Simulation summary

formula, space group, case, method, remark, result, experimental value
calcium niobium sulfide CaNb2S6, C2/m, -3% uniaxial deformation along [100], N12-SX, -, calculated smallest direct gap 1.930 eV, -
rubidium ytterbium selenide RbYbSe2, R-3m, -, HSE06, doubtful: two programs disagree under PBEsol, cell volume per atom 29.6 Å^3/atom, -
Hf3IrHg2Al3 intermetallic, P-62m, under 12 GPa, r2SCAN, -, spectral reflectance at 589 nm 48.70 %; RI at 589 nm 3.830; extinction coefficient k at 589 nm 2.556; RI at 193 nm 1.833; extinction coefficient k at 193 nm 2.218, -
Sr2CN2Cl2, P-3m1, -, rSCAN, -, conduction-band effective mass 0.76 mₑ, -
CsPbInBr5Cl, P1, under 3 GPa, HSE06, -, calculated VBM–CBM gap 3.42 eV, -
Sc2Se2Te, Immm, -, PBEsol, -, E_f -1.53 eV atom⁻¹, -
Sc2AuTl intermetallic, P4/mmm, -, HISS+SOC, -, DOS within ~0.2 eV of EF 0.411 states/eV per atom; mean Fermi velocity ⟨vF⟩ 5.558 10⁵ m/s, -
W4SO7, R3, -, r2SCAN, -, mass per unit volume 11.06 g/cm3; nearest-neighbor distance averaged over all atoms 2.005 Å; a-axis lattice constant 7.671 Å; length of lattice vector c 7.772 Å; W-site bond length averaged over the 6 nearest neighbours 2.112 Å, -
Cd3MgS2Te2, Pmm2, -, BLYP+D3, -, mh* (harmonic average over directions) 0.280 mₑ, -
lead gallium telluride PbGa2Te4, Cccm, -, GLLB-SC, -, mh* (harmonic average over directions) 0.467 mₑ, -
tungsten gallium carbide W2GaC, R-3m, -, HSE06, -, cell volume per atom 13.1 Å^3/atom, -
CaZnOTe, P6_3mc, -, MACE-MPA-0 (machine-learned potential), -, lowest optical phonon frequency at Γ (imaginary shown as negative) 36.20 cm-1, -
Y4P3Bi, Pm-3m, at 2 GPa, SOGGA, -, calculated VBM–CBM gap 0.00 eV, -
Mn3Ir intermetallic, I4/mmm, +2.4% (001) biaxial strain, r2SCAN, doubtful, net magnetization 0.76 Bohr magnetons per atom, -
FeCoPd4Ni10 intermetallic, C2/m, +0.5% uniaxial deformation along [010], HSE06, -, DOS within ~0.4 eV of EF 0.323 states/eV per atom; spin polarization around the Fermi energy -34.67 %; highest spin magnetic moment among all atomic sites 3.404 μB, -
barium aluminum copper sulfide BaAlCuS3, Cmcm, -, HSE06, -, threshold energy for strong absorption (10 per micrometer) 3.221 eV; spectral reflectance at 589 nm 21.64 %; RI at 589 nm 2.738; extinction coefficient k at 589 nm 0.048; RI at 193 nm 2.739; extinction coefficient k at 193 nm 1.413, -
α-niobium dioxide, -, -, PBEsol, -, "elastic stiffness coefficient c33 394.9 GPa; elastic stiffness coefficient c44 84.79 GPa; VRH Poisson's ratio 0.337; speed of sound (longitudinal, polycrystalline) 7.591 km s⁻¹; transverse acoustic velocity vT in polycrystalline form 3.768 km s⁻¹; Debye temperature from elastic constants 556.2 K", "C33 388 GPa (low-temperature phase (distorted rutile), single crystal, low temperature), C44 94 GPa (low-temperature phase (distorted rutile), at low temperature), Poisson's ratio 0.318 (tetragonal, 298 K, Hill average from single-crystal constants, ultrasonic pulse), longitudinal speed of sound 7.832 km/s (tetragonal, 296 K, Hill average from single-crystal constants, ultrasonic pulse), transverse speed of sound 4.069 km/s (tetragonal, 298 K, Hill average from single-crystal constants, ultrasonic pulse), Debye temperature 597 K (from elastic constants, from low-temperature ultrasonic elastic constants)"
rubidium lithium mercury telluride RbLiHgTe2, I-4m2, -, MS0, -, cell volume per atom 32.4 Å^3/atom, -
palladium niobium selenide PdNb2Se6, C2/m, -0.5% (100) biaxial strain, HSE06+D3(BJ), -, DOS within ~0.2 eV of EF 0.122 states/eV per atom, -
zinc germanide Zn3Ge, Immm, -, r2SCAN, -, DOS within ~0.4 eV of EF 0.279 states/eV per atom, -
lithium lutetium platinum germanide LiLuPtGe, F-43m, -, PBEsol, -, conduction-band effective mass 0.26 mₑ, -
vanadium monoxide (VO), R-3m, initial space group C2/m, HSE06, -, cell volume per atom 8.5 Å^3/atom, VO (Fm-3m): volume 8.74 Å³/atom (diffraction)
fcc zirconium, -, -, rVV10, -, "elastic stiffness coefficient c33 115.5 GPa; elastic stiffness coefficient c44 50.88 GPa; VRH Poisson's ratio 0.341; speed of sound (longitudinal, polycrystalline) 4.608 km s⁻¹; transverse acoustic velocity vT in polycrystalline form 2.262 km s⁻¹; Debye temperature from elastic constants 264.1 K", "Zr (P63/mmc): longitudinal speed of sound 4.65 km/s (polycrystal, 293 K), transverse speed of sound 2.25 km/s (polycrystal, 293 K); Zr (hexagonal): Debye temperature 290 K (approximate); Zr (α (hcp), P63/mmc): Poisson's ratio 0.35 (298 K)"
C10H8Br2Cl2As2Pt, P-1, -, rev-vdW-DF2, doubtful, mh* (harmonic average over directions) 1.636 mₑ, -
molybdenum telluride Mo3Te4, R-3, -1% uniaxial deformation along [0001], r2SCAN, -, cell volume per atom 26.4 Å^3/atom, "unstrained Mo3Te4 (R-3): volume 24.94 Å³/atom (293 K, diffraction)"
tin titanium oxide Sn2TiO4, P4_2/mbc, +3% uniaxial deformation along [110], r2SCAN, -, cell volume per atom 15.7 Å^3/atom, -
nickel silicide Ni8Si, I4/mmm, -, r2SCAN, -, transverse acoustic velocity vT in polycrystalline form 3.363 km s⁻¹; Debye temperature from elastic constants 511.9 K, -
Pb6SnSSe6, R3m, -, PBEsol, -, cell volume per atom 27.7 Å^3/atom, -
Fe2Ni intermetallic, Immm, -, optB86b-vdW, -, DOS within ~0.2 eV of EF 0.849 states/eV per atom; mean Fermi velocity ⟨vF⟩ 3.020 10⁵ m/s; spin polarization around the Fermi energy -50.38 %; highest spin magnetic moment among all atomic sites 2.500 μB, -
Ti3Ni5Al2 intermetallic, P4/mmm, -, SevenNet-0 (machine-learned potential), -, isotropic shear modulus μ (Hill approximation) 18.51 GPa; E_Hill 53.37 GPa; elastic stiffness coefficient c11 152.6 GPa; elastic stiffness coefficient c12 147.6 GPa; elastic stiffness coefficient c13 163.8 GPa; elastic stiffness coefficient c33 204.8 GPa, -
VReSe4, Cm, at 4 GPa, LDA, -, DOS within ~0.2 eV of EF 0.403 states/eV per atom, -
C4H6, C2/m, "(001) in-plane biaxial strain of -2.25%, no out-of-plane cell relaxation", LDA, doubtful, mh* (harmonic average over directions) 1.087 mₑ, -